Computed values

r²SCAN run on NiHfGe₂(100) slab (P4/nmm), film thickness 7.6 Å finished: computed band gap = 0.00 eV
HISS run on Ni₂Co₃Fe(112̄0) slab (P3m1), film thickness 7.4 Å finished: computed band gap = 0.00 eV
HSEsol+SOC run on BaAu3Si (I4mm) finished: computed band gap = 0.00 eV
HSE12s run on lithium scandium tetrafluoride (I4₁/a) finished: computed band gap = 9.60 eV
HSE06 run on GaNi₃Mn, (110) film, thickness t ≈ 8 Å (ordered-cell indices), Pt substitution at the outermost Ni sites finished: computed band gap = 0.00 eV
HSEsol run on AgYSi(100) slab (Pnma), film thickness 14.1 Å finished: computed band gap = 0.00 eV
HSE03 run on Zn₂MgSe₃(100) slab (I4̄m2), film thickness 6.1 Å finished: computed band gap = 2.85 eV
HSE06 run on PtAgCu5Al (R3m), (11-20) surface, 6.2 Å film finished: computed band gap = 0.00 eV
vdW-DF-cx run on IrCa₂O₄ (Cmmm) finished: computed band gap = 0.00 eV
HSE06 run on ScLa₄, (110) film, thickness ≈ 8 Å, indexed as {100} in the underlying cubic cell, Lu substituted for the outermost La finished: computed band gap = 0.00 eV
HISS+SOC run on HgAsP(112̄0) slab (R3m), film thickness 8.7 Å finished: computed band gap = 0.29 eV
HSE06 run on AlTa₂C(112̄0) slab (R3m), film thickness 4.6 Å finished: computed band gap = 0.00 eV [measured: bulk AlTa2C (211 MAX phase, P63/mmc): band gap = 0 eV (a metal, no gap)]
r²SCAN run on Ga₂Ta₄C, (100) film, thickness t ≈ 7 Å (ordered-cell indices), Nb substitution at the outermost Ta sites finished: computed band gap = 0.00 eV
SCAN run on arsenopyrite-type iridium pernitride(001) slab, film thickness 4.6 Å finished: computed band gap = 0.00 eV
PBEsol run on ZnRu₂Cr(110) slab (P4/mmm), film thickness 4.1 Å finished: computed band gap = 0.00 eV
vdW-DF run on Ga₂CuAsSe₂(010) slab (Cmc2₁), film thickness 10.3 Å finished: computed band gap = 0.94 eV
HISS run on ordered Rb₀.₅K₂.₅P(112̄0) slab (P3m1), film thickness 14.1 Å finished: computed band gap = 0.52 eV
HSEsol+SOC run on MgBa, (101) film, thickness ≈ 12 Å finished: computed band gap = 0.00 eV
r2SCAN50 run on KYSiSe4 (P21) finished: computed band gap = 5.78 eV
HSE12s run on Pd₂Pt₃Fe₄(100) slab (C2/m), film thickness 8.0 Å finished: computed band gap = 0.00 eV
LDA run on Sc2AgGa (P4/mmm), (110) surface, 9.3 Å film finished: computed band gap = 0.00 eV
HSE12 run on IrW, (110) film, thickness ≈ 8 Å, indexed as {100} in the underlying cubic cell, Pt substituted for the outermost Ir finished: computed band gap = 0.00 eV
HSE06 run on NiPdPtFe(112̄0) slab (R3m), film thickness 4.0 Å finished: computed band gap = 0.00 eV
HSE12s run on platinum diselenide (R3̄m), sheet, 3 monolayers finished: computed band gap = 0.86 eV [measured: PtSe2 (1T, P-3m1): optical gap = 0.83 eV (few layers, 2 layers, 4.5 K, spectroscopic ellipsometry)]